Computed values

Crystal & Symmetry & System & Functional & Remark & Result & measured \\
\hline
TaNi2 & P6/mmm & - & PBEsol & - & formation energy per atom -0.19 eV per atom & - \\
CaEuPdPtGe$_{6}$ & Amm2 & - & PBEsol+U & - & net magnetic moment μ 0.70 μ_B/atom & - \\
Ba2Lu2O5 & P4/mmm & - & MACE-MPA-0 (machine-learned potential) & without LO-TO splitting & maximum zone-center phonon frequency (no LO-TO splitting) 691 cm^-1 & - \\
Ni$_{6}$SiAs & P4/mmm & - & HSE06 & - & modulus of rigidity (Hill average) 92.29 GPa; modulus of elasticity (Hill average) 243.0 GPa; elastic tensor component C$_{11}$ 327.9 GPa; elastic tensor component C$_{12}$ 168.5 GPa; elastic tensor component C$_{13}$ 166.6 GPa; elastic tensor component C$_{33}$ 326.0 GPa & - \\
Y$_{2}$BiO$_{2}$ & I4/mmm & uniaxial strain ∥ [100]: +1.5% & HSE06 & - & lowest optical phonon frequency at Γ (imaginary shown as negative) 57.09 cm^-1 & - \\
Cd2Ge2P3Sb & C2 & - & HSE06 & - & computed minimum vertical band gap 1.031 eV; direction-averaged hole mass m$_{h}$ (harmonic mean) 0.155 m_0 & - \\
WPd$_{3}$ & I4/mmm & uniaxial strain ∥ [110]: -1% & r²SCAN & - & computed electronic band gap 0.00 eV & - \\
Mg$_{3}$BN$_{3}$ & P4/mmm & - & HSE06 & - & computed minimum vertical band gap 1.495 eV & - \\
Cd$_{3}$HgZn$_{2}$TeSe$_{5}$ & Cm & - & HSEsol & - & computed electronic band gap 1.12 eV & - \\
MnP-type PtGe & - & -0.75% (100) biaxial strain & HSE12s+SOC & - & density of states N(E) averaged over approximately E$_{F}$ ± 0.2 eV 0.199 states/eV per atom; strain energy 1.459 meV/atom; mean in-plane stress σ$_{∥}$ (positive = tensile) -1.845 GPa & - \\
ordered Mg$_{0.75}$Zn$_{0.25}$O & Pmm2 & under an applied pressure of 12 GPa & r²SCAN & - & V/N 10.3 Å3/atom & - \\
In2ZrN2 & R-3m & - & optB88-vdW & - & computed minimum vertical band gap 0.385 eV & - \\
HfS2 & I4/m & - & HSE06 & - & computed minimum vertical band gap 2.183 eV & - \\
Cu$_{4}$Ni$_{2}$Sn$_{3}$Sb$_{3}$ & R32 & +1% (11-20) biaxial strain & HISS & - & V/N 18.2 Å3/atom & - \\
BaAuAgSnGe & C2 & - & PET-OMat-S (machine-learned potential) & doubtful: the cell and its end members may not have kept one structure & BaAuAgGe$_{2}$–BaAuAgSn$_{2}$ mixing energy (I-4m2 endmembers as reference) 4.138 meV/atom & - \\
TaNi$_{2}$Cu & P4/mmm & - & r²SCAN & - & formation energy per atom -0.09 eV per atom & - \\
RuPt$_{2}$RhAl$_{2}$ & P-4m2 & - & PET-MAD-S 1.6 (machine-learned potential) & - & formation energy per atom -0.20 eV per atom & - \\
Sr$_{2}$PtPd$_{3}$ & R-3m & -1.6% (10-10) biaxial strain & PBEsol & - & density of states N(E) averaged over approximately E$_{F}$ ± 0.2 eV 0.543 states/eV per atom; strain energy 5.599 meV/atom; mean in-plane stress σ$_{∥}$ (positive = tensile) -2.961 GPa & - \\
Cd2Si2PSb2As & C2 & - & PBEsol & - & V/N 25.8 Å3/atom & - \\
HgZn$_{2}$Te$_{3}$ & P3m1 & strained +1.2% in shear between [1-100] and [11-20] & Stillinger-Weber (force field) & without LO-TO splitting & maximum zone-center phonon frequency (no LO-TO splitting) 271 cm^-1 & - \\
BP & R-3m & - & B1WC & - & computed minimum vertical band gap 3.393 eV & BP (F-43m): smallest direct gap = 4.25 eV (film, photo- and electroreflectance) \\
Hg$_{3}$STe$_{2}$ & C2 & - & MACE-MPA-0 (machine-learned potential) & without LO-TO splitting & maximum zone-center phonon frequency (no LO-TO splitting) 312 cm^-1 & - \\
CaB$_{2}$SiO$_{6}$ & R-3 & +2% (11-20) biaxial strain & PBEsol & - & lowest optical phonon frequency at Γ (imaginary shown as negative) 171.2 cm^-1; mean clamped-ion dielectric constant 3.167; long-wavelength refractive index n$_{∞}$ averaged over polarisation directions 1.780 & - \\
BeHgZn3S3Te2 & Cm & - & HSE06 & - & average distance from the Be site to its 4 nearest neighbors 2.346 Å & - \\
SiTe & Cmc2$_{1}$ & -2% (010) biaxial strain & rev-vdW-DF2 & - & lowest optical phonon frequency at Γ (imaginary shown as negative) 58.55 cm^-1 & - \\
Y$_{2}$CoPtB & P4/mmm & -1.5% (110) biaxial strain & HSE06 & - & computed electronic band gap 0.00 eV & - \\
AcZn$_{2}$PAs$_{2}$N$_{2}$ & Fmm2 & - & PBEsol & - & formation energy per atom -0.39 eV per atom & - \\
Ru$_{2}$CuAl$_{3}$ & Cmmm & - & rev-vdW-DF2 & doubtful: the pseudopotential, basis or grid may have caused an error & lowest optical phonon frequency at Γ (imaginary shown as negative) 101.0 cm^-1 & - \\
MgZn$_{3}$STe$_{2}$Se & Pmm2 & - & HSE06 & doubtful: it includes the strain energy of another functional's geometry & MgZn$_{3}$SSe$_{3}$–MgZn$_{3}$STe$_{3}$ mixing energy (Pmm2 endmembers as reference) 8.043 meV/atom & - \\
bixbyite In$_{2}$O$_{3}$ & - & - & r²SCAN & without LO-TO splitting & maximum zone-center phonon frequency (no LO-TO splitting) 620 cm^-1 & highest zone-centre phonon = 636.2 cm⁻¹ (cubic bixbyite, single crystal, 10 K, Raman spectroscopy) \\
IrPt2Sn & P4/mmm & - & PET-OMat-S (machine-learned potential) & - & formation energy per atom -0.22 eV per atom & - \\
orthorhombic SiS$_{2}$ & - & +3% [100] uniaxial strain, lateral dimensions fixed & DD-RSH-CAM & - & computed electronic band gap 5.28 eV & - \\